Simulation summary

Q: What does DFT-PBE give for LaLuO3 (P3m1, No. 156) (at 16 GPa)?
A: The static dielectric constant ε_0 is 17.2.
In experiments on LaLuO3 (perovskite, Pnma) at ambient pressure, the static permittivity is 22 (single crystal).

Task: estimate the DFT-PBEsol result for wurtzite CdS (+2% uniaxial strain along [11-20], other dimensions held) (remark: doubtful).
Answer: static dielectric constant ε_0 9.9
In the lab, unstrained CdS (P63mc) shows a static permittivity of 9.53 (300 K, for longitudinal acoustic mode).

Task: estimate the DFT-PBEsol result for tetragonal GeO2 (-2.4% uniaxial strain along [001]).
Answer: static dielectric constant ε_0 14.2
Measurements on unstrained GeO2 (P42/mnm) find a static permittivity of 14.5 (single crystal, in the basal plane, infrared reflectance).

Task: estimate the DFT-PBEsol result for ScInAl2N4 (P3m1) (at 1.5 GPa).
Answer: static dielectric constant ε_0 11.2

Task: estimate the DFT-PBE result for ordered Al0.75In0.25N (C2/m, No. 12).
Answer: static dielectric constant ε_0 37.8

Q: What does PBE+D3(BJ) give for SSeSn (P63mc, No. 186) (+1.6% biaxial strain in the (0001) plane, other dimensions held) (remark: doubtful)?
A: The static dielectric constant ε_0 is 18.9.

Task: estimate the DFT-r2SCAN result for BiNaO6Zr2 (R3, No. 146) (-2% biaxial strain in the (10-10) plane).
Answer: static dielectric constant ε_0 32.3

Q: What does DFT-PBE give for NaCl-type BrNa?
A: The static dielectric constant ε_0 is 7.4.
As measured, it has a static permittivity of 5.99 (at 2 MHz).

Q: What does PBE+D3(BJ) give for ordered AlSe0.5S0.5 (P-6m2, No. 187) (+0.75% biaxial strain in the (0001) plane)?
A: The static dielectric constant ε_0 is 8.3.

Task: estimate the DFT-r2SCAN result for Al2NbO8Sb (Cm, No. 8).
Answer: static dielectric constant ε_0 11.7

Task: estimate the DFT-PBE result for SnSi4C5 (I-4m2) (+1.5% biaxial strain in the (001) plane) (remark: doubtful).
Answer: static dielectric constant ε_0 11.4

Task: estimate the DFT (LDA) result for hexagonal GaInO3 (P63/mmc).
Answer: static dielectric constant ε_0 12.2

Task: estimate the DFT-PBEsol result for nitratine (NaNO3) (R-3c) (-1.2% biaxial strain in the (0001) plane).
Answer: static dielectric constant ε_0 5.6
Experimentally, unstrained NaNO3 (R-3c) has a static permittivity of 5.2 (293 K).

Task: estimate the DFT-PBE result for double perovskite MgO6Sr2W (I4/m, No. 87) (-3% biaxial strain in the (001) plane).
Answer: static dielectric constant ε_0 20.3

Task: estimate the DFT-PBEsol result for alpha-PbF2 (Pnma).
Answer: static dielectric constant ε_0 37.6
Experiment gives PbF2 (fluorite, Fm-3m) a static permittivity of 29 (single crystal, 298 K).

Q: What does PBE+D3(BJ) give for Se (P3121, No. 152) (+2% biaxial strain in the (0001) plane) (remark: doubtful)?
A: The static dielectric constant ε_0 is 21.4.
In experiments on unstrained Se (hexagonal (grey, metallic), P3121), the static permittivity is 8.5 (at 3.3 cm wavelength).

Task: estimate the DFT-PBE result for AlInO3 (R3c, No. 161).
Answer: static dielectric constant ε_0 14.2

Task: estimate the DFT-PBEsol result for ordered PbZr0.5Ti0.5O3 (P4mm, No. 99).
Answer: static dielectric constant ε_0 132.3
When PbZr0.5Ti0.5O3 (tetragonal perovskite, mainly c-axis oriented, slight rhombohedral content, P4mm) is measured, the static permittivity is 250 (film, along c, 300 K, LCR meter).

Q: What does DFT-PBEsol give for Ga3AlN4 (P-43m) (-0.5% uniaxial strain along [111])?
A: The static dielectric constant ε_0 is 9.8.

Q: What does DFT-PBEsol give for Cd3S2Se (P3m1, No. 156) (remark: doubtful)?
A: The static dielectric constant ε_0 is 10.8.

Q: What does DFT-PBEsol give for ordered Mg0.5Zn0.5O (P3m1, No. 156) (+2% biaxial strain in the (0001) plane)?
A: The static dielectric constant ε_0 is 8.1.

Task: estimate the DFT-PBEsol result for zincblende GaP.
Answer: static dielectric constant ε_0 12.7
As measured, it has a static permittivity of 11.1 (cubic).

Q: What does DFT-PBEsol give for alpha-MgO4S?
A: The static dielectric constant ε_0 is 6.7.
When MgO4S (phase not stated) is measured, the static permittivity is 8.2 (293 K, at 500 kHz).

Task: estimate the DFT-PBEsol result for ordered Cd0.2Mg0.8S0.2Se0.8 (Imm2, No. 44).
Answer: static dielectric constant ε_0 7.7

Task: estimate the DFT-PBEsol result for ordered Mg0.25Zn0.75O (Amm2, No. 38) (-3.6% uniaxial strain along [010]) (remark: doubtful).
Answer: static dielectric constant ε_0 8.8

Q: What does DFT-PBEsol give for cubic O3SnSr?
A: The static dielectric constant ε_0 is 77.1.
In the lab, O3SnSr (Pnma) shows a static permittivity of 12 (ceramic).

Task: estimate the DFT-PBEsol result for ordered ZnS0.5Se0.5 (P3m1, No. 156).
Answer: static dielectric constant ε_0 9.5

Q: What does DFT-r2SCAN give for CdSbS2Br (C2/m) (+3% uniaxial strain along [100], other dimensions held)?
A: The static dielectric constant ε_0 is 35.7.

Q: What does DFT-PBEsol give for ordered MgTe0.25Se0.75 (P-43m, No. 215)?
A: The static dielectric constant ε_0 is 7.5.

Task: estimate the DFT-PBEsol result for AlBaGeH (P3m1, No. 156) (-2.25% uniaxial strain along [0001]) (remark: doubtful).
Answer: static dielectric constant ε_0 20.8

Q: What does PBE+D3 give for zincblende AlN?
A: The static dielectric constant ε_0 is 8.5.
In the lab, AlN (F-43m) shows a static permittivity of 8.07 (film, from the ellipsometric dielectric function).

Task: estimate the DFT-PBE result for KYS2 (R-3m).
Answer: static dielectric constant ε_0 12.4